DFT results

1. Cs2PdPt2Se4 (space group Fmmm, No. 69): MACE-MPA-0 (machine-learned potential) bulk elastic modulus 18 GPa
2. ordered ZrIn0.5Ga0.5 (space group P4/mmm, No. 123): HISS calculated bandgap energy 0.00 eV
3. Cs2Pt3Te4 (space group Fmmm): PET-MAD-S 1.6 (machine-learned potential) ΔHf -0.73 eV per atom
4. Ag2SnSSe2 (space group Cmc2_1, No. 36): DFT-HSE06 calculated bandgap energy 0.86 eV
5. Rb3TaSeTe3 (space group R3m, No. 160), lattice fixed to that of K3TaSeTe3: DFT (LDA) calculated lowest direct bandgap 1.230 eV
6. fluorite-type PtAl2 (space group Fm-3m, No. 225): DFT-PBEsol DOS near EF (about ±0.2 eV) 0.394 states/eV per atom, Fermi-surface average of vF 9.939 10⁵ m/s
7. Rh10SnPb (space group C2/m, No. 12): PET-OMAD-S (machine-learned potential) aggregate shear-wave velocity VS 2.846 km s⁻¹, θD from elastic constants 387.1 K
8. Cr2PtAu5 (space group I4/mmm, No. 139): DFT-r2SCAN cell volume per atom 16.6 Å3/atom
9. ordered In0.6Al0.4P0.4As0.6 (space group R3m, No. 160): EV93 conduction-band effective mass 0.10 m₀
10. CaSnF6 (space group P312, No. 149), at 4 GPa: DFT-HSE06 calculated bandgap energy 8.10 eV
11. Pr2Sn2O5S2 (space group I4/mmm, No. 139): MACE-MPA-0 (machine-learned potential) arithmetic mean of the Voigt and Reuss shear moduli 51.07 GPa, Young's modulus (Voigt–Reuss–Hill average) 133.5 GPa, single-crystal elastic constant C11 185.9 GPa, single-crystal elastic constant C12 63.41 GPa, single-crystal elastic constant C13 85.92 GPa, single-crystal elastic constant C33 201.4 GPa
12. SrBi2O4 (space group R-3m, No. 166), under uniaxial strain of +4.5% in the [11-20] direction, other dimensions fixed: HSE06+D3(BJ) lowest ω_opt(Γ) (< 0 if imaginary) 43.61 cm^-1
13. SrCa5P3At3 (space group Cm, No. 8), at 3 GPa: DFT-r2SCAN static dielectric constant ε0 10.6
14. ordered Hg0.25Zn0.75Te0.5S0.5 (space group Cm, No. 8): DFT-PBEsol (remark: doubtful: the gap is so narrow that the bands may be inverted) mh* (harmonic average over directions) 0.155 m₀
15. layered hexagonal MgMoN2, uniaxial strain ∥ [0001]: +1%: AM05 lowest ω_opt(Γ) (< 0 if imaginary) 119.2 cm^-1, one-third of the trace of the high-frequency dielectric tensor 11.28, n_avg (long-wavelength limit, mean over directions) 3.359
16. CuSnSeS2 (space group C2/m): rVV10 cell volume per atom 23.8 Å3/atom
17. ScLaCuGa (space group F-43m): DFT-HSE06 (remark: without LO-TO splitting) highest phonon wavenumber at q = 0 (without LO–TO splitting) 168 cm^-1
18. BSe (space group P-3m1): rev-vdW-DF2 (remark: doubtful: two programs disagree under rev-vdW-DF2) κL along the c axis at room temperature 2.558 W/m-K
19. K2GeMoN4 (space group I-4, No. 82): DFT-PBEsol θD from elastic constants 356.2 K
20. Ti4Cr (space group I4/m, No. 87), +3% biaxial strain parallel to (001): DFT-PBEsol (remark: without LO-TO splitting) highest phonon wavenumber at q = 0 (without LO–TO splitting) 235 cm^-1
21. CsBr (space group R3m, No. 160): DFT-r2SCAN (remark: without LO-TO splitting) highest phonon wavenumber at q = 0 (without LO–TO splitting) 89 cm^-1; vs measured: CsBr (Pm-3m): highest zone-centre phonon 76.39 cm⁻¹ (measured phonon dispersion)
22. cubic perovskite SrSiO3, at 10 GPa: AFQMC cell volume per atom 9.4 Å3/atom; vs measured: SrSiO3 (C2/c) at ambient pressure: volume 14.92 Å³/atom (293 K, diffraction)
23. RbAgGaF6 (space group C2): DFT-PBEsol arithmetic mean of the Voigt and Reuss shear moduli 11.36 GPa, Young's modulus (Voigt–Reuss–Hill average) 30.19 GPa, Poisson's ratio from the Hill-averaged bulk and shear moduli 0.329, vL (polycrystal) 3.367 km s⁻¹, aggregate shear-wave velocity VS 1.700 km s⁻¹, θD from elastic constants 217.7 K
24. LuScB2O6 (space group R-3, No. 148), uniaxial strain ∥ [0001]: -1%: DFT-r2SCAN cell volume per atom 10.6 Å3/atom